DFT results

| Crystal | Space group | System | Method | Result | experiment |
|---|---|---|---|---|---|
| LiPdBe2 | Fm-3m | - | DFT (r2SCAN) | density 5.09 g/cm³; states at Fermi level 0.298 per eV per atom | - |
| LiB3 | P4/mbm | - | DFT (r2SCAN) | volume 9.2 Å³ per atom | - |
| YB5C | P4mm | - | DFT (PBEsol) | computed band gap 0.00 eV | - |
| ScIr2BeB | I4mm | - | DFT (r2SCAN) | density 11.40 g/cm³; energy above competing phases 74 meV/atom; cohesive energy 6.41 eV/atom; states at Fermi level 0.17 per eV per atom | - |
| KSnSb | R-3m | - | r²SCAN+rVV10 | net moment 0.00 μB per atom | - |
| HfSeS2 | P21/m | - | hybrid DFT (HSE06) | computed least direct gap 1.33 eV | - |
| Cs2AgSbI6 | R-3 | - | r²SCAN+rVV10 | net moment 0.00 μB per atom | - |
| CaCN2 | R-3m | - | DD-r²SCANH | computed band gap 6.11 eV | - |
| Th3Ru2Al4 | P-6 | - | DFT (r2SCAN) | density 8.80 g/cm³; energy above competing phases 24 meV/atom; cohesive energy 5.57 eV/atom; states at Fermi level 0.74 per eV per atom | - |
| Nb2CdC | R-3m | - | r²SCAN+rVV10 | net moment 0.00 μB per atom | - |
| hexagonal Y2O3 | P-3m1 | - | r²SCAN+rVV10 | net moment 0.00 μB per atom | - |
| Sc4NI5 | C2/m | - | r²SCAN+rVV10 | volume 27.2 Å³ per atom | - |
| CsCd4As3 | P4/mmm | - | DFT (r2SCAN) | computed least direct gap 0.60 eV | - |
| Mo9Al2Si | P42/mmc | - | DFT (r2SCAN) | density 8.76 g/cm³; energy above competing phases 2 meV/atom; cohesive energy 5.49 eV/atom; states at Fermi level 0.52 per eV per atom | - |
| K2Zn2TeS4 | C2/m | - | r²SCAN+rVV10 | density 3.32 g/cm³; cohesive energy 3.10 eV/atom | - |
| Na3RhSi | P4/mmm | - | DFT (r2SCAN) | net moment 0.00 μB per atom | - |
| ThOCl2 | P21/m | - | hybrid DFT (HSE06) | computed least direct gap 5.71 eV | - |
| SrMnZnAs2 | P3m1 | - | DFT (r2SCAN) | volume 22.8 Å³ per atom | - |
| C1b MnPtSb | - | - | DFT (PBE) | volume 20.2 Å³ per atom | volume 19.86 Å³/atom (diffraction) |
| Sr2YbPt2 | P-3m1 | - | DFT (PBE) | energy of formation -0.76 eV per atom | - |
| NaBaSb6 | Fm-3m | wavelength: 633, thickness: 10 | PBEsol, from the optical spectrum | plasma energy of the free electrons 6.59 eV | - |
| Zn2Se4O9 | C2 | - | r²SCAN+rVV10 | volume 14.0 Å³ per atom | - |
| ZnRe2O8 | P-3m1 | - | an optimally tuned hybrid with spin-orbit coupling | computed band gap 6.84 eV | - |
| TiCu2P2 | P-3m1 | - | DFT (r2SCAN) | resistivity at 300 K 30.3 μΩ cm | - |